DFT results

matlockite-type PbBrF
functional: PBE+D3
ΔEf: -1.7 eV/atom

CrF₂ (P2₁/c, #14)
functional: r2SCAN meta-GGA
ΔEf: -2.7 eV/atom
expt.: formation enthalpy = -762 kJ/mol, or -2.63 eV/atom (298 K)

Rh₂VSn (I4/mmm, #139)
functional: rVV10
ΔEf: -0.4 eV/atom

cubic perovskite SrTiO₃
functional: PBE+D3
ΔEf: -3.2 eV/atom
expt.: formation enthalpy = -1672.4 kJ/mol (298 K)

Ba2GdInTe5 (Cmc21)
functional: optB86b-vdW
ΔEf: -1.4 eV/atom

Dy₄GaSbS₉ (Aea2, #41)
functional: PBE+D3
ΔEf: -1.7 eV/atom

GdPd₃ (Pm3̄m, #221)
functional: r²SCANh
ΔEf: -0.9 eV/atom
expt.: formation enthalpy = -319 kJ/mol (powder, direct synthesis calorimetry)

B20 FeGe (P213)
functional: RPBE
ΔEf: 0.0 eV/atom

AgPd(IO₃)₃ (P1̄, #2)
functional: DFT (PBE)
remark: it relaxed far from the starting structure
ΔEf: -0.3 eV/atom

tetragonal LaOCl
functional: r2SCAN meta-GGA
ΔEf: -3.5 eV/atom
expt.: formation enthalpy = -993.7 kJ/mol (powder, 298 K)

hexagonal Laves phase HfAl₂
functional: r²SCAN+D3
ΔEf: -0.5 eV/atom

WAl4 (Cm)
functional: PET-MAD (a learned potential that was trained on r²SCAN), at its own relaxed structure and not DFT's
ΔEf: -0.2 eV/atom

α-SnO (P4/nmm)
functional: r2SCAN meta-GGA
ΔEf: -1.4 eV/atom
expt.: formation enthalpy = -281 kJ/mol (298 K)

InSb
functional: r²SCANh
ΔEf: -0.3 eV/atom
expt.: formation enthalpy = -30.5 kJ/mol

Re₃B (Cmcm, #63)
functional: r²SCAN0
ΔEf: -0.3 eV/atom

MgCu2-type GdAl₂
functional: revPBE
ΔEf: -0.5 eV/atom

NaInTe2 (I4/mcm)
functional: rVV10
ΔEf: -0.6 eV/atom

cubic Laves phase LuAl2 (Fd-3m)
functional: r2SCAN meta-GGA
ΔEf: -0.5 eV/atom

BaMn₂Sb₂ (I4/mmm, #139)
functional: DFT-LDA
ΔEf: -0.2 eV/atom

KAg₂SbS₄ (I4̄2m, #121)
functional: DFT (PBE)
ΔEf: -0.4 eV/atom

tetragonal FeTe (P4/nmm)
functional: optB88-vdW
ΔEf: 0.0 eV/atom

NbIr (P4/mmm)
functional: rVV10
ΔEf: -0.5 eV/atom

LaCuOSe (P4/nmm, #129)
functional: DFT (PBEsol)
ΔEf: -2.1 eV/atom

B11 TiAg (P4/nmm, #129)
functional: DFT (PBEsol)
ΔEf: -0.1 eV/atom
expt.: formation enthalpy = -3.199 kJ/mol (powder, direct synthesis calorimetry)